Q: What does DFT (r2SCAN) give for TiSnGeSiO8 (P1) (remark: doubtful: two programs disagree under PBEsol)?
A: The directional harmonic mean hole mass ⟨1/m_h*⟩⁻¹ is 3.642 m₀.

Q: What does PET-OMat-S (machine-learned potential) give for monoclinic Al2B3N5(100) surface (C2) (slab thickness = 6.3 Å)?
A: The surface energy per unit area is 2.1 J/m².

Q: What does AM05 give for monoclinic Pt2Ni2SiGe3 (Pm)?
A: The DOS within ~0.4 eV of E_F is 0.337 states/eV per atom.

Q: What does r2SCAN+D3(BJ) give for InGaSe2 (P63mc) (remark: doubtful: it includes the strain energy of another functional's geometry)?
A: The formation enthalpy is -0.6 eV atom⁻¹.

Task: estimate the r2SCAN+D3(BJ) result for gray As (R-3m).
Answer: average volume per atom 22 Å3/atom
As measured, it has a volume of 21.33 Å³/atom (78 K, diffraction).

Q: What does vdW-DF-cx give for trigonal InGa2As3(11-20) surface (P3m1) (slab thickness = 4.2 Å)?
A: The EA is 3.6 eV.

Task: estimate the DFT (PBE) result for the (11-20) surface of In3AsSb2 (P3m1) (9.0 Å film).
Answer: theoretical E_gap 0.8 eV

Task: estimate the DFT (PBEsol) result for rhombohedral Li4Ta3NbO12 (R3).
Answer: formation enthalpy -2.8 eV atom⁻¹

Task: estimate the DFT (PBE) result for orthorhombic Cr3B4(100) surface (Immm) (slab thickness = 7.3 Å) (remark: doubtful).
Answer: average nearest-neighbor distance ⟨d_NN⟩ 1.905 angstrom, vertical distance between the film's topmost and bottommost nuclei 6.036 angstrom and shortest interatomic contact 1.713 angstrom

Task: estimate the HSE06@PBE result for tetragonal Zr2GeSiO8 (I-4).
Answer: theoretical E_gap 6.2 eV

Q: What does DFT (PBEsol) give for L12 LaPd3(111) surface (Pm-3m) (slab thickness = 7.2 Å)?
A: The surface energy per unit area is 1.3 J/m².

Task: estimate the hybrid DFT (HSE06) result for Mo2Se3Te (P3m1).
Answer: theoretical largest eigenvalue gap in the neighborhood of the Fermi level 1.120 eV and theoretical energy of the lowest unoccupied state relative to the highest occupied state 1.120 eV
Measurements on Mo2Se3Te (alloy, P63/mmc) find an optical gap of 1.42 eV (1 layer, photoluminescence peak).

Task: estimate the DFT (PBE) result for orthorhombic LiCd5Ag6Sn4 (Fmm2).
Answer: density 8.193 g cm⁻³, average nearest-neighbor distance ⟨d_NN⟩ 2.957 angstrom, lattice constant a 9.575 angstrom, b-axis lattice constant 12.21 angstrom, lattice constant c 11.73 angstrom and average nearest-neighbor distance around Li (CN = 12) 3.070 angstrom

Task: estimate the PET-OMat-S (machine-learned potential) result for rhombohedral InGaSbBi (R3m).
Answer: G_VRH 16.16 GPa, VRH-averaged elastic modulus E 41.95 GPa, second-order elastic constant C11 57.99 GPa, second-order elastic constant C12 24.40 GPa, second-order elastic constant C13 20.18 GPa and second-order elastic constant C33 66.63 GPa

Task: estimate the EAM (force field) result for Au.
Answer: bulk modulus B_0 167 GPa
When Au (Fm-3m) is measured, the bulk modulus is 167 GPa (fcc, 298 K).

Task: estimate the HSE06@PBE result for a freestanding sheet of epsilon-GaTe (2 layers thick).
Answer: theoretical E_gap 1.6 eV
In the lab, GaTe (C2/m) shows a band gap of 1.67 eV (nanostructure, 4 layers, room-temperature photoluminescence peak).